Simulation summary

The neutral V(Si) defect (site 5 of 5) in monoclinic W2NbGeSi5 in #8 (27-atom cell, from the pure elements) was studied in r²SCAN, where its formation energy equals 2.9 eV. KAgCu6O4 in R-3m was studied in PBE, where its atomic volume equals 16 Å³ per atom. The Na(Li) defect in B1 LiH (1 in 27) was studied in PET-OMAD-S (machine-learned potential), where its energy of substitution equals 1.0 eV. trigonal NbYBe2Si2 in #164 was studied in PBE, where its lattice parameter a equals 3.739 angstrom and its c-axis length equals 7.423 angstrom. Within PBEsol, the neutral V(Zr) defect (4-fold site) in tetragonal Zr3GeO8 in #121 (24-atom cell) is found to have a total magnetization of the cell of 3.999 μ_B and a largest on-site spin moment of 0.549 μ_B. a (100)-oriented tetragonal Ni2YB2C surface in #139 (7.0 Å film) was studied in rev-vdW-DF2, where its computed bandgap equals 0.0 eV. In experiments on bulk Ni2YB2C (I4/mmm), the band gap is 0 eV (a metal, no gap). Within revPBE, a (11-20)-oriented trigonal Cd3S2Se surface in #156 (6.4 Å film) is found to have a VBM depth below vacuum of 5.7 eV. Cd2ZnO3 in C2/m was studied in PBEsol (remark: doubtful), where its DOS within ~0.4 eV of E_F equals 0.034 states/eV per atom. Within LDA, rhombohedral Bi2Te2Se in #166 is found to have an atomic volume of 31 Å³ per atom. Within HSE06@PBE, a (110)-oriented rock-salt LiI surface (8.5 Å film) is found to have a computed bandgap of 4.7 eV. Experimentally, bulk LiI (NaCl structure, Fm-3m) has a band gap of 6.1 eV. A sheet of 3R-MoS2 in R3m (4 layers) was studied in HSE06 (remark: doubtful), where its VBM depth below vacuum equals 5.7 eV. In experiments on MoS2 (2H monolayer, P63/mmc), the ionisation energy is 6.02 eV (monolayer, UPS). Within r²SCAN+rVV10, Sn substituting for As (site 1 of 3) in Al5PAs3Sb in R3m (1 in 12) (remark: doubtful) is found to have a total magnetization of the cell of 0.111 μ_B and a largest on-site spin moment of 0.015 μ_B. tetragonal Cu2Cd in #141 was studied in MACE-MPA-0 (machine-learned potential), where its atomic volume equals 15 Å³ per atom. Within PBE, a (010)-oriented C54 TiSi2 surface in #70 (8.3 Å film) is found to have a DOS within ~0.2 eV of E_F of 0.541 states/eV per atom. a (100)-oriented tetragonal MnLaAs surface in #129 (4.0 Å film) was studied in PBEsol, where its average nearest-neighbor distance equals 2.412 angstrom, its height difference between the highest and lowest nuclei in the film equals 2.234 angstrom and its shortest interatomic contact equals 2.316 angstrom. Within PBE, a (110)-oriented tetragonal ZrS surface in #129 (7.7 Å film) is found to have a DOS within ~0.2 eV of E_F of 0.561 states/eV per atom.